formula & symmetry & measured & method & remark & total magnetic moment per atom [μB per atom] \\
\hline
Ta2BC & Cmcm & - & PBEsol & - & 0.00 \\
monoclinic barium strontium carbide (Ba4Sr2C9) & C2/m & - & r2SCAN+rVV10 & - & 0.00 \\
orthorhombic beryllium aluminum oxide & Pnma & - & r2SCAN+U & - & 0.00 \\
Cu2Ga2TeSe3 & C2 & - & r2SCAN & - & 0.00 \\
trigonal Au4B2Ca3F32 & P3 & - & r2SCAN+rVV10 & - & 0.00 \\
tetragonal yttrium bismuth telluride (Y8Bi7Te9) & P-4m2 & - & r2SCAN & - & 0.00 \\
cubic zirconium tantalum nitride (Zr3TaN4) & Pm-3m & - & r2SCAN+rVV10 & - & 0.00 \\
monoclinic lithium cadmium indium sulfide (LiCd3InS5) & Pm & - & r2SCAN+rVV10 & - & 0.00 \\
triclinic barium selenide (Ba19Se21) & P-1 & - & r2SCAN+rVV10 & - & 0.00 \\
InGa3N4 & P-43m & - & HSE06 & - & 0.00 \\
monoclinic potassium sodium bismuth oxide (KNa2BiO4) & P2/c & - & r2SCAN+rVV10 & - & 0.00 \\
cubic BaHfKO6W & F-43m & - & r2SCAN & - & 0.00 \\
monoclinic iridium platinum indium sulfide (Ir2PtIn2S2) & C2/m & - & HSE06 & - & 0.00 \\
orthorhombic cerium monosilicide & Cmcm & CeSi (orthorhombic FeB-type, Pnma): saturation moment per atom = 0.875 μB (single crystal) & r2SCAN & - & 0.00 \\
trigonal CsLa2NaSb8Th5 & P-3m1 & - & r2SCAN+rVV10 & - & 0.00 \\
rhombohedral CuS3Sb & R-3 & - & r2SCAN+rVV10 & - & 0.00 \\
cubic AlLaNi7Pt48Zn7 & F-43m & - & r2SCAN & the magnetic order is undecided & 0.20 \\
hexagonal Ba3O9Te2 & P6_3/mmc & - & r2SCAN & - & 0.00 \\
monoclinic As4GeLiSi3 & P2/m & - & r2SCAN+rVV10 & - & 0.00 \\
rhombohedral indium niobium oxide (InNbO3) & R-3 & - & r2SCAN+rVV10 & - & 0.00 \\
orthorhombic gallium aluminum titanium oxide (GaAlTiO5) & Pnma & - & r2SCAN & - & 0.00 \\
orthorhombic chromium(III) oxide & Pbcn & - & r2SCAN & - & 0.00 \\
orthorhombic intermetallic Ti6TaPd9 & Fmmm & - & r2SCAN & - & 0.00 \\
tetragonal intermetallic Nb3Cu2Tl2 & P4/mmm & - & r2SCAN & - & 0.00 \\